Crystal	Space group	System	Functional	Remark	Result	measured
MoW₅Ta₆	Immm	neutral point defect V(Ta) (next to 1 Mo and 7 W), 24-atom cell, from the pure elements	PBEsol	-	E_form 5.08 eV	-
Co2FeAl	Fm-3m	-	HSE06	-	DOS near EF (about ±0.4 eV) 0.480 states/eV per atom; electron spin polarization in an energy window around EF -46.15 %; largest atomic spin magnetic moment 3.173 Bohr magnetons	CoFe0.5Al0.5 (Pm-3m): ordered moment 2.68 μB (film, 10 nm, for Fe, 300 K, XMCD sum rules)
MoSc₂Si₂	P4/mbm	point defect Ta(Sc), 1 in 12	HSE06	-	DOS near EF (about ±0.4 eV) 0.406 states/eV per atom	-
In₃PAs₂	Imm2	(100) surface, 8.5 Å film	HSE06	-	ionization energy 5.40 eV	-
Cr₂Ag₂SiS₆	C2/m	(010) surface, 15.4 Å film	PBEsol	not the ground state	electron affinity (EA) 4.89 eV	-
Ni₃PtCo₂	Amm2	(010) surface, 6.4 Å film	HSE06	doubtful: the run may have ended in a false, metastable or unconverged electronic or spin state	DOS near EF (about ±0.2 eV) 0.252 states/eV per atom; electron spin polarization in an energy window around EF 0.62 %; largest atomic spin magnetic moment 2.231 Bohr magnetons	-
FrInO2	I-42d	(110) surface, 15.7 Å film	PBEsol	-	electron affinity (EA) 3.26 eV	-
Ag₆Nb₂Ta	R3̄m	-	LDA	doubtful: it includes the strain energy of another functional's geometry	ΔE_mix vs. P6/mmm NbAg₂ and P6/mmm TaAg₂ -0.036 meV atom⁻¹	-
GaPtCa	P6̄m2	-	PBEsol	without LO-TO splitting	ω_max(Γ) 221 cm-1	-
ordered Hf₀.₂₅Zr₀.₅Ti₀.₂₅N	C2/m	neutral point defect V(Hf), 32-atom cell	PBEsol	-	DOS near EF (about ±0.4 eV) 0.293 states/eV per atom	-
LaYBC2	I4mm	(100) surface, 5.6 Å film	r2SCAN+SOC	-	DOS near EF (about ±0.2 eV) 0.606 states/eV per atom	-
MoY₃O₆	R3̄	-	PBEsol	-	calculated largest spacing between adjacent energy levels near the Fermi level 0.822 eV; calculated energy separation between the highest filled and lowest empty states 0.822 eV	-
MoTaN	Cm	-	HSE06	-	DOS near EF (about ±0.2 eV) 0.497 states/eV per atom; Fermi-surface average of vF 4.133 10⁵ m/s	-
CoMn₂V	Fm3̄m	(110) surface, 8.0 Å film	LDA	doubtful	DOS near EF (about ±0.2 eV) 0.959 states/eV per atom; electron spin polarization in an energy window around EF -22.05 %; largest atomic spin magnetic moment 2.706 Bohr magnetons	-
ordered Ge₃.₅Si₂.₅C	R3m	-	MACE-MPA-0 (machine-learned potential)	-	arithmetic mean of the Voigt and Reuss shear moduli 37.59 GPa; polycrystalline Young's modulus (Hill) 97.66 GPa; elastic constant C11 127.2 GPa; elastic constant C12 52.73 GPa; elastic constant C13 50.87 GPa; elastic constant C33 170.5 GPa	-
Ir₆Hf₂B	Fm3̄m	-	WC	-	DOS near EF (about ±0.4 eV) 0.370 states/eV per atom	-